According to PBEsol, InGeSn4Te6 (space group #12) has a volume per atom of 30 Å³/atom.
At the r2SCAN level, BiFeB2O6 (space group #148) (remark: not the ground state) shows a volume per atom of 11 Å³/atom.
At the r2SCAN level, Cd3HgS2Te2 (space group P3m1) (at 6 GPa) shows a volume per atom of 27 Å³/atom.
At the SOGGA level, Pt6In2N (space group #225) shows a volume per atom of 15 Å³/atom.
According to WC, Ba3Mg3SbAs2H3 (space group #146) has a volume per atom of 23 Å³/atom.
According to PET-OMat-S (machine-learned potential), Ru3Zn (space group #187) has a volume per atom of 14 Å³/atom.
According to r2SCAN0, Cu2In4SbPTe4 (space group #21) has a volume per atom of 30 Å³/atom.
At the r2SCAN level, ordered Sn0.5Ge0.5S2 (space group #82) shows a volume per atom of 27 Å³/atom.
According to SevenNet-l3i5 (machine-learned potential), LuLi5F8 (space group #119) has a volume per atom of 10 Å³/atom.
At the PBEsol level, In4PTe3 (space group #221) shows a volume per atom of 27 Å³/atom.
According to vdW-DF3-opt1, AuPt (space group #59) has a volume per atom of 16 Å³/atom.
According to PET-OMAD-S (machine-learned potential), Ag3BiS4 (space group #121) has a volume per atom of 24 Å³/atom.
At the r2SCAN level, CdIn2S4 (space group I-42m) shows a volume per atom of 26 Å³/atom. Experiment gives CdIn2S4 (Fd-3m) a volume of 22.48 Å³/atom (diffraction).
At the r2SCAN level, ordered In0.75Al0.25As (space group #160) (uniaxial strain ∥ [11-20]: +2.4%) shows a volume per atom of 27 Å³/atom.
At the PET-OMAD-S+D3(BJ) (machine-learned potential) level, K2NaSbS2Se2 (space group #42) shows a volume per atom of 25 Å³/atom.
At the r2SCAN+rVV10 level, Mn5SbTe2 (space group I4/mmm) (remark: doubtful: it relaxed to a cell whose proportions differ from the given one's by over 8%) shows a volume per atom of 22 Å³/atom.
According to PET-OMat-S (machine-learned potential), ZnInGaSnN4 (space group #6) has a volume per atom of 14 Å³/atom.
At the MACE-MPA-0 (machine-learned potential) level, Zr4GaN3 (space group Pm-3m) shows a volume per atom of 14 Å³/atom.
At the r2SCAN+rVV10 level, Ti2CuAl (space group #123) shows a volume per atom of 15 Å³/atom.
According to PBEsol, Nb2TiAu2 (space group #139) has a volume per atom of 17 Å³/atom.
At the PET-OMAD-S (machine-learned potential) level, SrCa2As2P (space group #38) shows a volume per atom of 26 Å³/atom.
At the AM05 level, ordered Cs0.5Rb0.5YO2 (space group #187) shows a volume per atom of 17 Å³/atom.
According to PET-OMat-S (machine-learned potential), Y2SiAlC (space group #123) has a volume per atom of 19 Å³/atom.
According to PET-OMat-S (machine-learned potential), Zr6GaSi (space group P-6m2) has a volume per atom of 20 Å³/atom.